Computed values

At the MACE-MPA-0 (machine-learned potential) level, tetragonal Ba8LaYN10 (No. 75) shows a shear modulus (Hill average) of 20.42 GPa, a Young's modulus (Hill average) of 52.84 GPa, an elastic constant C11 of 81.30 GPa, an elastic constant C12 of 35.17 GPa, an elastic constant C13 of 30.35 GPa and an elastic constant C33 of 47.22 GPa.

At the rSCAN level, Hf2TaWS8 (P3m1) shows a density of states within about 0.4 eV of the Fermi level of 0.300 states/eV per atom.

At the TASK level, Ca3Nb2O8 (R-3m) (remark: doubtful) shows a mean electron effective mass of 1.86 m_e.

When unstrained NiFe (P4/mmm) is measured, the volume is 11.49 Å³/atom (diffraction). At the PBEsol level, L10 NiFe (P4/mmm) (-1.5% uniaxial strain along [100]) (remark: not the ground state) shows a volume of 11 Å³/atom.